DFT results

TiSn2S3Se3 (space group R3, no. 146), uniaxially strained by -1% along [11-20]; r2SCAN+D3(BJ); atomic volume 23.6 Å³ per atom
CaRhN (space group P4_2/mmc, no. 131); TPSS; refractive index at 193 nm 1.508; absorption index k at 193 nm 1.244
CoCuInSb (space group P2/m); r2SCAN; length of lattice vector a 5.033 Å; lattice constant b 3.968 Å; cell parameter along the c axis 7.047 Å; crystal density 8.478 g cm⁻³; mean nearest-neighbor separation 2.553 Å; ∠(a, c) of the conventional cell 91.91 deg
Co4Cu (space group I4/m, no. 87); MACE-MPA-0 (machine-learned potential); elastic stiffness coefficient c44 123.2 GPa; Hill-averaged Poisson ratio 0.289; speed of sound (longitudinal, polycrystalline) 5.740 km s⁻¹; transverse sound velocity v_t of the polycrystalline aggregate 3.125 km s⁻¹; θ_D from elastic constants 464.6 K
KGeVCl6 (space group C2, no. 5), parallel spin alignment; PBEsol; largest on-site spin moment 1.941 μ_B
Cs2SCl2Br4 (space group I4/mmm, no. 139); r2SCAN; effective mass of electrons 0.52 m0
KTlCdZrS4 (space group I222); r2SCAN; effective mass of electrons 0.85 m0
MnFe3Ga4 (space group R3, no. 146); PET-OMat-S (machine-learned potential); elastic stiffness coefficient c44 37.68 GPa; Hill-averaged Poisson ratio 0.365; speed of sound (longitudinal, polycrystalline) 4.538 km s⁻¹; transverse sound velocity v_t of the polycrystalline aggregate 2.093 km s⁻¹; θ_D from elastic constants 294.8 K
NbO (space group I-4m2); PBEsol; DOS near E_F (about ±0.4 eV) 0.660 states/eV per atom
Hf2ZrPd4Ge2Si2 (space group Immm, no. 71); PBEsol; length of lattice vector a 3.960 Å; lattice constant b 6.777 Å; cell parameter along the c axis 13.16 Å; crystal density 10.11 g cm⁻³; mean nearest-neighbor separation 2.560 Å
RhSn (space group Pnma), -2.4% biaxial strain in the (100) plane; SevenNet-l3i5 (machine-learned potential) (remark: doubtful: it relaxed to a cell whose proportions differ from the given one's by over 8%); atomic volume 18.7 Å³ per atom [lab value: unstrained RhSn (P213): volume 16.92 Å³/atom (diffraction)]
Pb2CuReO6 (space group Fm-3m); PBEsol; atomic volume 12.6 Å³ per atom
Mg2CdZnO4 (space group Pm, no. 6), uniaxially strained by -0.8% along [100]; PBEsol (remark: without LO-TO splitting); maximum zone-center phonon frequency (no LO-TO splitting) 590 cm-1
Sb3AsS6 (space group P21/m); r2SCAN+D3(BJ) (remark: doubtful: it includes the strain energy of another functional's geometry); heat of formation -0.26 eV atom⁻¹
MgZrPd2 (space group P4/mmm); WC; heat of formation -0.67 eV atom⁻¹
Cd4MgZnSe4Te2 (space group Pmm2, no. 25), P = 3 GPa; r2SCAN; atomic volume 27.9 Å³ per atom